{"compound": "GaCu2Mn", "space_group": "P4/mmm, #123", "method": "SevenNet-0 (machine-learned potential)", "remark": "not the ground state", "volume [Å3/atom]": 13.0}
{"compound": "ZrAgRb2OF5", "space_group": "I4mm, #107", "method": "optPBE-vdW", "volume [Å3/atom]": 18.8}
{"compound": "AgSc", "space_group": "Cmcm, #63", "method": "PBEsol", "volume [Å3/atom]": 19.7, "expt.": "AgSc (Pm-3m): volume = 19.86 Å³/atom (diffraction)"}
{"compound": "NiRh2LaB", "space_group": "P4/mmm, #123", "method": "r2SCAN", "volume [Å3/atom]": 14.8}
{"compound": "SnCdAgCuS2Te2", "space_group": "C2, #5", "method": "PBEsol", "volume [Å3/atom]": 26.3}
{"compound": "Ag4ZrMg3", "space_group": "P4/mmm, #123", "method": "SOGGA", "volume [Å3/atom]": 18.2}
{"compound": "Nb2HfZrN4", "space_group": "P3m1, #156", "method": "MACE-MPA-0 (machine-learned potential)", "volume [Å3/atom]": 11.3}
{"compound": "TaPt8", "space_group": "I4/mmm", "system": "-0.8% uniaxial strain along [100]", "method": "vdW-DF2", "volume [Å3/atom]": 17.3}
{"compound": "NiRu5", "space_group": "P-6m2, #187", "method": "HSE06", "volume [Å3/atom]": 12.8}
{"compound": "Mg2BeHg3Te6", "space_group": "P3m1", "method": "r2SCAN", "volume [Å3/atom]": 32.8}
{"compound": "molybdenum diarsenide (MoAs2)", "space_group": "C2/m, #12", "system": "at 10 GPa", "method": "r2SCAN", "volume [Å3/atom]": 16.0, "expt.": "MoAs2 (C2) at ambient pressure: volume = 16.77 Å³/atom (diffraction)"}
{"compound": "BaCaZn2In2", "space_group": "P-3m1", "method": "r2SCAN+SOC", "volume [Å3/atom]": 27.3}
{"compound": "orthorhombic vanadium(V) oxide", "space_group": "Pmmn, #59", "system": "uniaxial strain ε = +4.5% along [010]", "method": "PBEsol", "volume [Å3/atom]": 12.5, "expt.": "unstrained V2O5 (Pmmn): volume = 12.91 Å³/atom (diffraction)"}
{"compound": "L12-ordered Pt3Co", "method": "LDA", "volume [Å3/atom]": 13.8, "expt.": "volume = 14.06 Å³/atom (diffraction)"}
{"compound": "IrTl4O4", "space_group": "C2/m, #12", "method": "MACE-MPA-0 (machine-learned potential)", "remark": "doubtful: it relaxed to a cell whose proportions differ from the given one's by over 8%", "volume [Å3/atom]": 23.2}
{"compound": "Ir7Ru", "space_group": "Fm-3m, #225", "method": "PBEsol", "volume [Å3/atom]": 14.0}